Calculated properties

Compound, Space group, Case, Theory, Result, experiment
rock salt strontium telluride, Fm-3m, (001) in-plane biaxial strain of -0.8%, LDA (VWN), hole conductivity effective mass (directional harmonic mean) 0.319 m₀, -
BN, Fmm2, -1.5% biaxial strain in the (010) plane, LDA, calculated energy band gap 3.3 eV, "unstrained BN (hexagonal (h-BN), P63/mmc): band gap 5.8 eV (reflection)"
cubic YSc3Sb4, Pm-3m, -, PBEsol, crystallographic density Dx 5.753 g/cm³; avg. NN distance rNN 2.949 angstrom; a 5.898 angstrom; average nearest-neighbor distance around Y (CN = 6) 2.949 angstrom; average nearest-neighbor distance around Sc (CN = 6) 2.949 angstrom, -
cubic boron arsenide, F-43m, (001) in-plane biaxial strain of +3%, LDA (VWN), calculated minimum direct energy gap 2.745 eV, "unstrained BAs (F-43m): smallest direct gap 4.12 eV (298 K, ellipsometry)"
hexagonal VNb2N3, P-6m2, -, PBEsol, ρ0λ along c 89.35 10⁻¹⁶ Ω m², -
B2 TiRu, Pm-3m, -, r²SCAN, intrinsic resistivity at 300 K 5 micro-ohm cm, -
B2 PdCu, Pm-3m, (001) in-plane biaxial strain of +1.2%, PBEsol, average Fermi velocity 3.640 10⁵ m/s; isotropically averaged Drude plasma energy 5.901 eV; in-plane Drude plasma frequency 5.860 eV; free-carrier plasma energy in the c direction 5.981 eV; mean ρ0 × λ over crystal directions 8.852 10⁻¹⁶ Ω m²; (ρλ)_ab 8.885 10⁻¹⁶ Ω m², -
rhombohedral sodium indate, R-3m, "biaxially strained by +3.6% in the (0001) plane, cell otherwise fixed", PBEsol, energy difference ΔE with respect to the unstrained lattice 26.62 meV atom⁻¹; average of the two in-plane principal stresses (tension taken as positive) 9.267 GPa, -
hexagonal nickel monoaluminide, P-6m2, same cell size and shape as AgAl, PBEsol, avg. NN distance rNN 2.753 angstrom; mean Ni-site bond distance (CN = 12) 2.845 angstrom, -
beta-lithium antimonide, -, -, PBE+D3(BJ), atomic volume 16 A^3/atom, volume 17.75 Å³/atom (diffraction)
trigonal Ga2Cu, P-3m1, -, r²SCAN, crystallographic density Dx 7.539 g/cm³; avg. NN distance rNN 2.544 angstrom; a 2.937 angstrom; c 5.985 angstrom; mean Ga-site bond distance (CN = 12) 2.797 angstrom, -
cubic Zn4Se3S, P-43m, -, PBEsol, crystallographic density Dx 5.102 g/cm³; avg. NN distance rNN 2.379 angstrom; a 5.569 angstrom; average nearest-neighbor distance around Se (CN = 4) 2.434 angstrom; average nearest-neighbor distance around S (CN = 4) 2.346 angstrom, -